Crystal; Space group; System; Theory; Remark; Result; experiment
Y3MnAl3Si2; P-62m; -; r2SCAN meta-GGA; "not the ground state; doubtful"; "elastic modulus C44 96.88 GPa; orbital magnetic moment of the most magnetic element 0.007 μB; VRH Poisson's ratio 0.183; longitudinal acoustic velocity (polycrystalline average) 6.537 km/s; polycrystalline transverse sound velocity 4.072 km/s; θD from the mean sound velocity 497.9 K"; -
Y3PdNiCuAl3; P3; neutral Ni_i, 27-atom cell, from the pure elements; OFR2; doubtful: it includes the strain energy of another functional's geometry; defect formation energy 0.95 eV; -
Hf5TiCN5; Pm; neutral V_N (site 3 of 5), 24-atom cell, from the pure elements; r2SCAN meta-GGA; doubtful; defect formation energy 3.38 eV; -
CaTl2O4; Cmcm; Cd_Ca, 1 in 6; HSE06 hybrid DFT; -; "calculated largest Eg near the Fermi energy 0.916 eV; calculated electronic gap between occupied and empty levels 0.916 eV"; -
Ni3Ti-type TiPt3; -; Ge_Ti (site 2 of 2), 1 in 12; HSE06 hybrid DFT; -; substitution energy E_sub 2.54 eV; -
zinc-blende MgSe; F-43m; -; WC; -; "longitudinal acoustic velocity (polycrystalline average) 4.537 km/s; polycrystalline transverse sound velocity 2.119 km/s; θD from the mean sound velocity 239.2 K"; -
(100)-oriented Al3As2Sb surface; Pmn21; 12.4 Å film; HSE06 hybrid DFT; -; VBM depth below vacuum 5.61 eV; -
Ca2Ag; Pnma; (110) surface, 7.1 Å film; r2SCAN+SOC; doubtful: it includes the strain energy of another functional's geometry; specific surface energy 0.70 J m⁻²; -
WFe2Ni; I-4m2; (100) surface, 7.2 Å film; HSE06 hybrid DFT; -; vacuum work function 4.49 eV; -
Sn2S3; R-3; -; HSE06 hybrid DFT; doubtful: it includes the strain energy of another functional's geometry; formation energy per atom -0.30 eV per atom; Sn2S3 (Pnma): formation enthalpy -254.5 kJ/mol (powder, 298 K, Knudsen effusion mass loss)
CuBiS2; Fdd2; (100) surface, 7.6 Å film; HSE06 hybrid DFT; -; calculated VBM–CBM gap 1.94 eV; bulk CuBiS2 (Pnma): band gap 1.65 eV (approximate value)
BaHfSe3; Cmcm; (110) surface, 10.0 Å film; r2SCAN meta-GGA; -; VBM depth below vacuum 5.37 eV; -
MgZr3Co2; P4/mmm; (101) surface, 8.8 Å film; DFT (PBEsol); -; "electronic DOS in a window of about ±0.2 eV centered on the Fermi energy 1.092 states/eV per atom; near-EF spin polarization -6.00 %; maximum local spin moment 0.705 μB"; -
(11-20)-oriented Pt3Ni surface; R-3m; 8.2 Å film; HSE06 hybrid DFT; doubtful: it includes the strain energy of another functional's geometry; specific surface energy 2.15 J m⁻²; -
(100)-oriented Cs2TiClBr5 surface; I4mm; 3.7 Å film; HSE06 hybrid DFT; -; specific surface energy 0.10 J m⁻²; -
Pd2AuZn; P4/mmm; -; HISS; -; electronic DOS in a window of about ±0.4 eV centered on the Fermi energy 0.183 states/eV per atom; -
(101)-oriented Pt2AgZn2 surface; P4/mbm; 10.5 Å film; HSEsol; -; calculated VBM–CBM gap 0.00 eV; -
Ta2O5; Pmmn; Mn_Ta, 12.5% Mn; r2SCAN meta-GGA; doubtful: the cell isn't fully relaxed; "net magnetic moment of the simulation cell (spin only) 2 μB; maximum local spin moment 2.406 μB"; -
Ta4AlGe; P4/mcc; Ti_Ta, 1 in 16; optPBE-vdW; -; electronic DOS in a window of about ±0.4 eV centered on the Fermi energy 0.621 states/eV per atom; -
CaNi4Si6; I-42m; Zn_Si (8-fold site), 1 in 18; r2SCAN meta-GGA; -; "unit-cell edge length a 6.084 Å; c-axis lattice parameter 8.365 Å; average distance from the impurity site to the 8 nearest atoms 2.582 Å; relative change in volume per atom 0.327 %"; -
UPt2Sn; P63/mmc; -; r2SCAN+SOC; -; "electronic DOS in a window of about ±0.2 eV centered on the Fermi energy 1.092 states/eV per atom; maximum local spin moment 1.594 μB; maximum magnitude of the site-projected orbital moment 1.312 μB"; -
SnGeSe2; P21/c; ultrathin sheet, 2 layers; HSE06 hybrid DFT; -; calculated smallest valence-to-conduction band gap at the same k-point 1.835 eV; -
(110)-oriented LiMoOsAl surface; F-43m; 10.6 Å film; r2SCAN+SOC; -; electronic DOS in a window of about ±0.2 eV centered on the Fermi energy 0.572 states/eV per atom; -
(001)-oriented CdAs2 surface; P41212; 15.5 Å film; DFT (PBEsol); -; VBM depth below vacuum 4.65 eV; -
Sc3HfSn2C2; P3m1; (11-20) surface, 8.3 Å film; DFT (PBEsol); -; calculated VBM–CBM gap 0.00 eV; -
K2SrThSe4; P2/m; As_Se (next to 3 K, 2 Sr and 1 Th), 1 in 16; RS-DDH; -; "calculated electronic gap between occupied and empty levels 1.621 eV; net magnetic moment of the simulation cell (spin only) 1 μB; maximum local spin moment 0.571 μB"; -
Sc2FeSiGe; C2/m; -; vdW-DF3-opt2; -; V/N 16.3 Å^3/atom; -
Zr2Co12P7; P-6; Nb_Zr (18-fold site), 1 in 4; r2SCAN meta-GGA; -; "electronic DOS in a window of about ±0.4 eV centered on the Fermi energy 0.411 states/eV per atom; near-EF spin polarization 15.34 %; net magnetic moment of the simulation cell (spin only) 15.68 μB; maximum local spin moment 1.249 μB"; -
Co2ZrGe2; I4/mmm; (100) surface, 3.8 Å film; HISS+SOC; doubtful: it includes the strain energy of another functional's geometry; specific surface energy 2.19 J m⁻²; -
Co2ZnSi; Fm-3m; -; DFT-LDA; doubtful: the average over energy may be far from the value at the Fermi level itself, and can even change the other way; electronic DOS in a window of about ±0.2 eV centered on the Fermi energy 0.677 states/eV per atom; -
CaAu2GaGe; P4/nmm; -; r2SCAN meta-GGA; -; "unit-cell edge length a 4.319 Å; c-axis lattice parameter 10.87 Å"; -
(110)-oriented GdCu2In surface; Fm-3m; 4.6 Å film; PBEsol+SOC; -; specific surface energy 1.23 J m⁻²; -